| crystal | symmetry | case | theory | remark | result |
|---|---|---|---|---|---|
| TlICl4 | P-1 | - | r2SCAN | - | density ρ 3.26 g/cc; E_hull (compound itself excluded from the hull) 24 meV/atom; cohesive energy (E_coh) 2.05 eV per atom |
| niobium nickel telluride NbNi5Te2 | I4/mmm | compare: mixture | LDA against the same mixture | - | ΔE_LDA vs. competing-phase mixture -13 meV/atom |
| TlCuThTeSe2 | Cmcm | - | HSE06 | - | formation enthalpy -1.14 eV per atom |
| lanthanum nickel niobium oxide LaNi2NbO6 | P6_3/m | - | the learned potential PET-OMATPES, at its own relaxed structure and not DFT's | - | MLIP-relaxed volume 13.31 Å³/atom; MLIP formation energy (MLIP-relaxed structures) -2.345 eV per atom; energy relative to competing phases from a machine-learning potential at its own optimized geometries 83 meV/atom |
| rubidium copper titanium fluoride Rb2CuTi2F12 | P-1 | - | r²SCAN+U | - | net spin moment 0.00 μ_B/atom |
| RbLa2AsS2 | P-3m1 | - | r²SCAN+rVV10 | - | density ρ 4.61 g/cc; E_hull (compound itself excluded from the hull) 4 meV/atom; cohesive energy (E_coh) 5.15 eV per atom |
| strontium cadmium bismuth hydride SrCdBiH | P3m1 | - | r2SCAN | - | net spin moment 0.00 μ_B/atom |
| half-Heusler GdPdBi | - | - | r²SCAN+rVV10 | - | volume per atom 25.0 Å³/atom |
| cesium iron fluoride CsFeF4 | I4_1/a | - | r2SCAN | - | formation enthalpy -2.74 eV per atom |
| copper tin fluoride CuSnF6 | P-1 | - | r2SCAN | the magnetic order is undecided | maximum local moment m_max 0.80 Bohr magnetons; magnetization 0.00 T; E(lowest non-FM order) − E(FM) 0.0 meV per magnetic atom |
| FeWO4Cl | P4/nmm | - | r2SCAN | - | volume per atom 17.0 Å³/atom |
| VFeCoBe | R-3m | pH: 7 | a Pourbaix diagram (r²SCAN, with tabulated energies of ions and oxides) | - | energy above the Pourbaix hull at pH = 7 and E = 1.23 V 4.90 eV per atom; dissolved plus gaseous atom fraction on an O- and H-free basis (pH = 7, E = 1.23 V) 19 %; volume of O-bearing solid corrosion products normalized to the volume of material consumed (pH 7, 1.23 V) 2.3 |